mBEEF run on W3VSi2C6 [P3m1], at 5 GPa finished: calculated band gap = 0.00 eV
PBEsol+DMFT run on V2WSi2 [P4/mbm] finished: calculated band gap = 0.00 eV
HSE run on BaCa2I4Br2 [C2] finished: calculated band gap = 5.11 eV
LDA run on vacancy-ordered double perovskite rubidium hexachlorostannate(IV) [Fm-3m], +1% uniaxial strain along [001] finished: calculated band gap = 2.23 eV [lab value: unstrained Rb2SnCl6 (Fm-3m): optical gap 4.42 eV (powder, diffuse reflectance)]
HSE run on In2GaAlSb2P2 [P1] finished: calculated band gap = 1.32 eV
HSE run on Rb2NaP [P63/mmc], +0.75% biaxial strain in the (0001) plane finished: calculated band gap = 0.82 eV
PBEsol+DMFT run on SrPd2GeP [I4mm] finished: calculated band gap = 0.00 eV
HISS+SOC run on CdGa4Bi4Te [R3m] (remark: doubtful: the gap is so narrow that the bands may be crossed or inverted) finished: calculated band gap = 0.11 eV